Simulation summary

Calculations on Bi5Pb (P-62m) (at 4.5 GPa) with MACE-MPA-0 (machine-learned potential) yield a V/N of 29.4 Å³ per atom.
With DFT (PBEsol), we obtain for magnesium silicon phosphide (R-3m) a V/N of 16.6 Å³ per atom. As measured, MgSiP2 (I-42d) has a volume of 20.65 Å³/atom (diffraction).
Calculations on silica (C2) with Vashishta (force field) yield a V/N of 16.9 Å³ per atom. In experiments on SiO2 (P3221), the volume is 12.56 Å³/atom (298 K, diffraction).
With PET-OMat-S (machine-learned potential), we obtain for Chevrel-phase PbMo6S8 (+1.2% biaxial strain in the (0001) plane) a V/N of 19.6 Å³ per atom. As measured, unstrained PbMo6S8 (R-3) has a volume of 18.63 Å³/atom (diffraction).
Calculations on AuSbP2O7 (C2) with MACE-MPA-0 (machine-learned potential) yield a V/N of 14.1 Å³ per atom.
Calculations on palladium (Fm-3m) with DFT (PBEsol) yield a V/N of 14.6 Å³ per atom. Measurements on it find a volume of 14.75 Å³/atom (diffraction).
Calculations on NaIO2Cl2 (Cmcm) with vdW-DF2 yield a V/N of 22.0 Å³ per atom.
With PET-OMAD-S+D3(BJ) (machine-learned potential), we obtain for t-hafnia a V/N of 10.7 Å³ per atom. Measurements on HfO2 (P21/c) find a volume of 11.53 Å³/atom (diffraction).
Calculations on cubic BaTiO3 (Pm-3m) (started as Pm-3m) with rigid-ion Morse (force field) yield a V/N of 12.8 Å³ per atom. In the lab, it shows a volume of 13.14 Å³/atom (298 K, diffraction).
Calculations on BiCuBa (P63/mmc) (at 1 GPa) with MACE-MPA-0 (machine-learned potential) yield a V/N of 30.1 Å³ per atom. As measured, BiCuBa (P63/mmc) at ambient pressure has a volume of 30.43 Å³/atom (diffraction).
With PBE+U, we obtain for MnYKO4 (Pbcm) a V/N of 13.3 Å³ per atom.
Calculations on yavapaiite-type SnBaP2O8 (-4.5% uniaxial strain along [010]) with DFT (r2SCAN) yield a V/N of 14.1 Å³ per atom. In the lab, unstrained SnBaP2O8 (C2/m) shows a volume of 14.13 Å³/atom (293 K, diffraction).
With DFT (PBE), we obtain for Ti4CN3 (Cmmm) a V/N of 9.7 Å³ per atom.
Calculations on TaW3Se6Te2 (P-6m2) with optB88-vdW yield a V/N of 23.1 Å³ per atom.
Calculations on hafnium silicate (P21) with PET-MAD-S 1.6 (machine-learned potential) yield a V/N of 9.9 Å³ per atom. Experiment gives HfSiO4 (I41/amd) a volume of 10.73 Å³/atom (diffraction).
Calculations on GeSnO2 (P4/nmm) with r²SCAN+rVV10 yield a V/N of 15.4 Å³ per atom.
With vdW-DF2, we obtain for Bi2NiRu (P-3m1) (+1.6% biaxial strain in the (0001) plane) a V/N of 23.6 Å³ per atom.
With PBE+D3(BJ), we obtain for SbTaC2 (P63mc) a V/N of 17.7 Å³ per atom.
Calculations on AgYGe (P-62m) (-2% uniaxial strain along [11-20]) with PET-OMat-S (machine-learned potential) yield a V/N of 20.8 Å³ per atom.
With PET-OMat-S (machine-learned potential), we obtain for delta-Ni2Al3 (P-3m1) a V/N of 13.8 Å³ per atom.
With MACE-MPA-0 (machine-learned potential), we obtain for Ba3TaTi2O9 (P4/mmm) (-2% biaxial strain in the (001) plane) a V/N of 13.4 Å³ per atom.
Calculations on WZrHf2C4 (C2/m) (-1% biaxial strain in the (100) plane) with SevenNet-l3i5 (machine-learned potential) yield a V/N of 12.0 Å³ per atom.
Calculations on TiHfSiGe (Pm) with DFT (PBEsol) yield a V/N of 16.2 Å³ per atom.
With DFT (PBE), we obtain for FeAl (Pm-3m) (+2.4% biaxial strain in the (001) plane) a V/N of 12.1 Å³ per atom. In the lab, unstrained FeAl (Pm-3m) shows a volume of 12.32 Å³/atom (diffraction).
With rev-vdW-DF2, we obtain for CdSn3O4 (P4mm) a V/N of 18.0 Å³ per atom.
Calculations on NiRu2Fe2 (I4mm) with PET-OMat-S (machine-learned potential) yield a V/N of 12.5 Å³ per atom.
With DFT (PBEsol), we obtain for B2 AlPt a V/N of 14.3 Å³ per atom.
With DFT (PBEsol), we obtain for Ti3Nb2CN4 (R3m) (+1% uniaxial strain along [0001]) a V/N of 9.9 Å³ per atom.
With DFT (PBEsol), we obtain for tetragonal molybdenum dioxide a V/N of 11.2 Å³ per atom. Experiment gives it a volume of 11.02 Å³/atom (diffraction).
With DFT (PBE), we obtain for ZrCo6SiGe5 (P6mm) a V/N of 13.1 Å³ per atom.
Calculations on Bi4O4TeSe (Cmmm) (+1% uniaxial strain along [010]) with MACE-MPA-0 (machine-learned potential) yield a V/N of 20.0 Å³ per atom.
With DFT (PBEsol), we obtain for cubic rubidium lead iodide a V/N of 48.8 Å³ per atom.